Simulation summary

Compound & Space group & System & Functional & Remark & Result & observed \\
\hline
Ca2N & R-3m & (11-20) surface, 9.0 Å film & r2SCAN+D4 & - & work function Φ 2.26 eV & Ca2N (R-3m): work function 3.5 eV (photoemission) \\
indium monotelluride & R3m, #160 & free-standing 2D crystal, 1 layer & PBE+D3(BJ) & - & valence band maximum below the vacuum level 5.46 eV & - \\
AuGaO$_2$ & P6$_3$/mmc, #194 & neutral Ga vacancy, 32-atom cell, from the pure elements & PBE & - & defect formation energy 5.90 eV & - \\
NbN & I41md & - & r²SCAN & - & lattice constant a 2.904 Å; lattice constant c 10.31 Å; calculated density 8.168 g/cm³; average nearest-neighbour interatomic distance 2.219 Å; average nearest-neighbor distance around N (CN = 6) 2.234 Å & NbN (hexagonal): density 8.4 g/cm³ \\
TiSTe & P3m1, #156 & - & LDA & - & DOS near E$_F$ (about ±0.4 eV) 0.447 states/eV per atom & - \\
In$_3$As$_2$Sb & I-4m2, #119 & Sb-site Sn, 1 in 5 & r²SCAN & doubtful & M$_{tot}$ per cell 0.248 μ_B; maximum site-projected spin moment 0.042 μ_B & - \\
ordered In$_{0.75}$Ga$_{0.25}$Se$_{0.75}$S$_{0.25}$ & Cm, #8 & free-standing 2D crystal, 2 layers & LDA & doubtful & valence band maximum below the vacuum level 5.54 eV & - \\
ordered Cd$_{0.5}$Zn$_{0.5}$O & P3m1, #156 & - & r²SCAN & - & calculated gap between the highest occupied and lowest unoccupied levels 0.125 eV & - \\
Al2TaNbO8 & Cm & Ge substituting for Al (site 1 of 2), 1 in 6 & SevenNet-0 (machine-learned potential) & - & substitutional energy 4.40 eV & - \\
BaSrF4 & R-3m & - & revTPSS & - & electron effective mass 0.50 mₑ & - \\
InAlO$_3$(11-20) & R3c, #161 & 5.1 Å film & LDA & - & valence band maximum below the vacuum level 6.72 eV & - \\
Ge$_7$Si$_5$ & R3, #146 & - & GFN1-xTB (tight binding) & - & modulus of rigidity (Hill average) 37.27 GPa; Young's modulus (Voigt–Reuss–Hill average) 95.85 GPa; elastic modulus C$_{11}$ 132.0 GPa; elastic modulus C$_{12}$ 50.82 GPa & - \\
Li$_{16}$Ta$_2$P$_8$O & R-3, #148 & - & PBEsol & - & volume per atom 15.7 Å³/atom & - \\
WAlN$_2$(11-20) & P3m1, #156 & 8.9 Å film & PBEsol & - & DOS near E$_F$ (about ±0.2 eV) 0.284 states/eV per atom & - \\
GeSi$_2$N$_4$ & I-42d, #122 & - & PBEsol0 & - & calculated widest gap in the density of states around E$_F$ 5.353 eV; calculated gap between the highest occupied and lowest unoccupied levels 5.353 eV & - \\
hexagonal cadmium telluride(11-20) & - & 13.8 Å film & optB88-vdW & - & valence band maximum below the vacuum level 5.48 eV & CdTe (F-43m): ionisation energy 5.8 eV \\